Computed values

According to BLYP, the (11-20) surface of Ti2NO (R-3m) (9.0 Å film) has an electronic DOS in a window of about ±0.2 eV centered on the Fermi energy of 0.719 states/eV per atom.
At the MACE-MPA-0 (machine-learned potential) level, the (110) surface of VGeSi (F222) (4.1 Å film) shows a surface energy γ of 1.6 J/m2.
At the PET-MAD-S 1.6 (machine-learned potential) level, Sc replacing Hf (Sc_{Hf}) (site 2 of 3) in Hf5Zr (P-6m2, no. 187) (site fraction 1/20) shows a substitutional energy of -0.1 eV.
According to PBEsol0, H4PF (P6_3mc, no. 186) has a calculated maximum bandgap in the neighbourhood of the Fermi energy of 7.185 eV and a calculated energy separation between the highest filled and lowest empty states of 7.185 eV.
According to PBE0@PBE, CdSnS2 (R3m, no. 160) has a calculated band gap Eg of 1.9 eV.
According to GGA-PBEsol, α-quartz SiO2(0001) surface (P3_221, no. 154) (thickness t = 7.3 Å) has a calculated minimum direct band gap of 3.607 eV. Measurements on bulk SiO2 (P42/mnm) find an optical gap of 8.75 eV (single crystal, 290 K, optical absorption threshold).
According to PET-OMat-S+D3(BJ) (machine-learned potential), HfZr2GeSi2N8 (Pm, no. 6) (remark: doubtful: the cell and its end members may not have kept one structure) has a mixing enthalpy with respect to Pm HfGe3Si2N8 and Pm HfZr3Si2N8 of 10.28 meV/atom.
According to GGA-PBE, TiSnO4 (I-4m2, no. 119) has a bulk modulus B0 of 165 GPa.
According to GGA-PBEsol, an isolated sheet of HfMoSe2Te2 has an a-axis lattice constant of 3.555 Å, a unit-cell edge length b of 6.111 Å, a mean NN distance of 2.629 Å, a vertical height h between the lowest and highest atoms of 3.557 Å and an average distance between Mo and its 6 nearest neighbours of 2.658 Å.
At the GGA-PBEsol level, a neutral Pt vacancy defect (v_{Pt}) (next to 3 In and 6 Y) in YPtIn (P31m, no. 157) (27-atom supercell, elemental reference states) shows an E_f of 2.7 eV.
At the GGA-PBEsol level, orthorhombic PtSi (Pnma) shows a mean atomic volume of 15 A^3/atom. In the lab, it shows a volume of 14.79 Å³/atom (diffraction).
At the PW91 level, CuPt-ordered InAlP2(11-20) surface (thickness t = 4.0 Å) shows an E_vac − E_CBM of 3.6 eV.